## Ta4ReWMn2 (Pmm2)
PET-OMat-S (machine-learned potential) results
cell volume per atom: 15.6 A^3/atom

## PbCsAs (R3m)
PBEsol results
cell volume per atom: 36.7 A^3/atom

## TiNb2Cd (P42/mmc)
r2SCAN results
cell volume per atom: 18.2 A^3/atom

## SnS2 (I-42d)
PBEsol results
cell volume per atom: 27.5 A^3/atom

## Rb2AgAuC4 (P-4m2), 2 + 2 superlattice
r2SCAN results
cell volume per atom: 26.8 A^3/atom

## In₄AuAg (P6̄m2), 3/3 superlattice
r2SCAN results
cell volume per atom: 22.8 A^3/atom

## PtCoMo₂ (I4/mmm)
PBEsol results
cell volume per atom: 13.7 A^3/atom

## Hf₄Y₂C₃N₃ (P2/m), 1/1 superlattice
PET-OMat-S (machine-learned potential) results
cell volume per atom: 13.1 A^3/atom

## Fe₃MnZr₂Hf₂ (P4/mmm), 4/4 superlattice
PBEsol results
cell volume per atom: 15.1 A^3/atom

## WMo (P4/mmm), 3/3 superlattice
EAM (force field) results
cell volume per atom: 15.8 A^3/atom

## AuAgTa₆ (P4/mmm), 2/2 superlattice
PBEsol results
cell volume per atom: 17.4 A^3/atom

## UAsS (P4/nmm)
PBEsol results
cell volume per atom: 19.1 A^3/atom
observed: volume 20.18 Å³/atom (diffraction)

## Ta₂AsP (Pmm2), 2/2 superlattice
PET-OMat-S (machine-learned potential) results
cell volume per atom: 16.8 A^3/atom

## NiAg (Cmmm)
WC results
cell volume per atom: 13.7 A^3/atom

## CsHTe (P2₁/m)
PBEsol results
cell volume per atom: 37.4 A^3/atom

## CoTaTi (Fmmm)
PBEsol results
cell volume per atom: 14.6 A^3/atom

## Zn2C (Fm-3m)
r2SCAN results
cell volume per atom: 11.4 A^3/atom

## Ag₂CsBrCl₂ (Cmcm)
SevenNet-l3i5 (machine-learned potential) results
cell volume per atom: 34.6 A^3/atom

## WRu2In (Fm-3m)
HSE06 results
cell volume per atom: 15.3 A^3/atom

## CrB-type YGe (Cmcm)
r²SCAN+SOC results
cell volume per atom: 22.7 A^3/atom

## NiTi₂ZrSi₄ (Pm)
r2SCAN results
cell volume per atom: 15.5 A^3/atom

## wolframite-type WMgO₄ (P2/c)
HSE06 results
cell volume per atom: 10.9 A^3/atom
observed: volume 11.00 Å³/atom (diffraction)

## Li₂RbTlTe₂ (P4mm)
PBEsol results
cell volume per atom: 29.9 A^3/atom

## RhZr (Cmmm)
PBEsol results
cell volume per atom: 17.2 A^3/atom
observed: RhZr (Pm-3m): volume 17.24 Å³/atom (diffraction)

## TaNbPd (P4/nbm), 2 + 2 superlattice
SevenNet-l3i5 (machine-learned potential) results
cell volume per atom: 17.9 A^3/atom

## GaAlPd₂ (P4/mmm), 1/1 superlattice
PET-OMat-S (machine-learned potential) results
cell volume per atom: 14.9 A^3/atom

## AgRuW₂ (P4/mmm)
r2SCAN results
cell volume per atom: 15.3 A^3/atom

## Pd₃S (Cmcm)
r2SCAN results
cell volume per atom: 15.8 A^3/atom

## GaAlN₂ (R3m), 2/2 superlattice
PBEsol results
cell volume per atom: 10.9 A^3/atom

## ZnSiSbAs (I2₁2₁2₁), 1/1 superlattice
PBEsol results
cell volume per atom: 24.2 A^3/atom

## MoSi2-type Ni₂Ta
SevenNet-l3i5 (machine-learned potential) results
cell volume per atom: 13.2 A^3/atom
observed: volume 13.11 Å³/atom (diffraction)

## Ga₂ZnSe₂S₂ (Cmm2), 1/1 superlattice
PBEsol results
cell volume per atom: 21.8 A^3/atom